Q: What does GGA-PBEsol give for CaCdAsH [P6$_3$mc]?
A: The calculated minimum direct band gap is 1.191 eV.

Task: estimate the r²SCAN result for LaMnFeGe2 [I-4m2] (on the lattice of LaMnFeSi2).
Answer: calculated energy gap 0.00 eV

Measurements on unstrained MnCo2Si (Fm-3m) find a saturation moment per atom of 1.225 μB.
Q: What does HSE give for Heusler MnCo$_2$Si (+4.5% biaxial strain in the (110) plane)?
A: The net magnetic moment μ is 1.35 Bohr magnetons per atom.

Task: estimate the optB86b-vdW result for Zr6InGa2N3 [C2/m] (on the lattice of Zr6AlGa2N3).
Answer: DOS within ~0.4 eV of E$_F$ 0.393 states/eV per atom

Measurements on BaMn2Sb2 (I4/mmm) find an ordered moment of 3.83 μB (for Mn, at 6 K, by neutron diffraction, on a single crystal).
Task: estimate the vdW-DF-C09 result for BaMn$_2$Sb$_2$ [I4/mmm] (+2% uniaxial strain along [100]) (remark: not the ground state).
Answer: DOS within ~0.2 eV of E$_F$ 0.851 states/eV per atom, spin polarisation near the Fermi level -43.03 % and highest spin magnetic moment among all atomic sites 3.443 μ_B

Task: estimate the HSE12 result for RbSnH [P2$_1$/m] (on the lattice of KSnH).
Answer: calculated minimum direct band gap 1.283 eV

Q: What does HSE give for NbW [Cmmm] (at 10 GPa)?
A: The DOS within ~0.2 eV of E$_F$ is 0.554 states/eV per atom and the ⟨v$_F$⟩ is 8.282 10⁵ m/s.

Task: estimate the HSE result for LaCo$_2$Ga$_2$B [P4/mmm] (+2.25% shear strain between [100] and [001]).
Answer: DOS within ~0.2 eV of E$_F$ 0.269 states/eV per atom, spin polarisation near the Fermi level 61.99 %, highest spin magnetic moment among all atomic sites 1.398 μ_B, energy difference ΔE with respect to the unstrained lattice 2.041 meV/atom and shear component of the stress tensor 1.896 GPa

Task: estimate the optB88-vdW result for ZrV$_2$C [P6$_3$/mmc].
Answer: DOS within ~0.2 eV of E$_F$ 1.344 states/eV per atom

Task: estimate the MACE-MPA-0 (machine-learned potential) result for CuGeSb [P213].
Answer: atomic volume 20.3 Å^3/atom

Q: What does LAK give for LiAu$_2$ZnAl [P3m1]?
A: The atomic volume is 17.8 Å^3/atom.

Q: What does WC give for ReMn$_2$Ga [Fm$\bar{3}$m]?
A: The DOS within ~0.2 eV of E$_F$ is 0.668 states/eV per atom and the ⟨v$_F$⟩ is 2.561 10⁵ m/s.

Q: What does rVV10 give for ordered Hf$_{0.5}$Ti$_{0.5}$Se$_2$ [P2/m] (at 2 GPa)?
A: The calculated energy gap is 0.00 eV.

Q: What does r²SCAN give for Ag$_3$Bi [Pmmn]?
A: The DOS within ~0.2 eV of E$_F$ is 0.319 states/eV per atom.

Task: estimate the HSE result for Mg$_2$ZnCu$_2$O$_5$ [Imm2].
Answer: net magnetic moment μ 0.20 Bohr magnetons per atom

Q: What does LDA give for CaCu$_3$Si [I4mm]?
A: The DOS within ~0.2 eV of E$_F$ is 0.425 states/eV per atom.

Task: estimate the HSE result for Sc$_4$Sb$_3$S [Cmmm].
Answer: atomic volume 23.3 Å^3/atom

Task: estimate the PET-OMat-S+D3(BJ) (machine-learned potential) result for Mn$_2$CoAl [F$\bar{4}$3m] (+1.5% biaxial strain in the (110) plane).
Answer: energy difference ΔE with respect to the unstrained lattice 6.572 meV/atom and average of the two in-plane principal stresses (tension taken as positive) 5.991 GPa

Q: What does LC-ωPBE give for NaAlSe$_2$ [R$\bar{3}$m]?
A: The calculated minimum direct band gap is 7.808 eV.

Task: estimate the GGA-PBEsol result for V$_6$PtMg [Pm$\bar{3}$] (remark: doubtful).
Answer: electron-phonon coupling constant λ 1.095 and electron mean free path at 300 K 1.036 nm

Q: What does GGA-PBEsol give for MgPtPdGa [Pmmm]?
A: The ρ(300 K) is 8.0 micro-ohm cm.

Task: estimate the PET-OMAD-S (machine-learned potential) result for CsKScBiTe$_4$ [P2/m].
Answer: atomic volume 35.5 Å^3/atom

Task: estimate the r²SCAN result for GaAl3P2Sb2 [P-4m2] (+1% uniaxial strain along [001]).
Answer: calculated energy gap 1.10 eV

Task: estimate the r²SCAN result for Rb$_2$NaNbSe$_4$ [I$\bar{4}$2m].
Answer: atomic volume 32.3 Å^3/atom